Measurements on C6H6N4O8 (P-1) find a volume of 9.03 Å³/atom (200 K, diffraction).
Q: What does r²SCAN+rVV10 give for C6H6N4O8 (#2)?
A: The atomic volume is 9 Å³/atom.

Q: What does r²SCAN give for CaPdGa2 (#63)?
A: The atomic volume is 19 Å³/atom.

Task: estimate the r²SCAN result for Y12InAl7 (#140).
Answer: atomic volume 27 Å³/atom

Task: estimate the r²SCAN result for Ru6GaAl5 (Immm).
Answer: atomic volume 13 Å³/atom

Q: What does r²SCAN give for SrEuF4 (#123)?
A: The atomic volume is 16 Å³/atom.

Q: What does r²SCAN+rVV10 give for MgIn2SnBr6 (#146)?
A: The atomic volume is 32 Å³/atom.

Q: What does r²SCAN give for CaMnFeGe2 (#119)?
A: The atomic volume is 18 Å³/atom.

Task: estimate the r²SCAN result for RuAu5Zn6 (#65).
Answer: atomic volume 15 Å³/atom

Q: What does r²SCAN give for La8FePd2 (#12)?
A: The atomic volume is 33 Å³/atom.

Q: What does r²SCAN+rVV10 give for Rb2CdZn2Se4 (C2/m)?
A: The atomic volume is 27 Å³/atom.

Q: What does r²SCAN give for LaMgRh (Pnma)?
A: The atomic volume is 23 Å³/atom.

Task: estimate the r²SCAN result for Li4BiCuO6 (#5).
Answer: atomic volume 10 Å³/atom

Task: estimate the r²SCAN result for TcAl6 (#63).
Answer: atomic volume 16 Å³/atom

Task: estimate the r²SCAN result for Ti2Ni9Ge (#123).
Answer: atomic volume 11 Å³/atom

Q: What does r²SCAN give for BYF (#123)?
A: The atomic volume is 17 Å³/atom.

Task: estimate the r²SCAN+rVV10 result for Sr2InN (Cmcm).
Answer: atomic volume 26 Å³/atom

Task: estimate the r²SCAN result for LaZnIn2 (#63).
Answer: atomic volume 25 Å³/atom

In the lab, Y2Pd2Pb (P4/mbm) shows a volume of 21.95 Å³/atom (diffraction).
Task: estimate the r²SCAN result for Y2Pd2Pb (#127).
Answer: atomic volume 22 Å³/atom

In the lab, C5H8N6O (P-1) shows a volume of 8.87 Å³/atom (298 K, diffraction).
Task: estimate the r²SCAN+rVV10 result for C5H8N6O (#2).
Answer: atomic volume 9 Å³/atom

Task: estimate the r²SCAN result for Sc5As2Se2 (#64).
Answer: atomic volume 20 Å³/atom

Task: estimate the r²SCAN+rVV10 result for CsNaSrCl4 (P21/m).
Answer: atomic volume 32 Å³/atom

Q: What does r²SCAN+U give for Cs4CaNp3O12 (#229)?
A: The atomic volume is 17 Å³/atom.

Q: What does r²SCAN give for HfVMn2 (#225)?
A: The atomic volume is 16 Å³/atom.

Q: What does r²SCAN+U give for Pb2NpO5 (Immm)?
A: The atomic volume is 16 Å³/atom.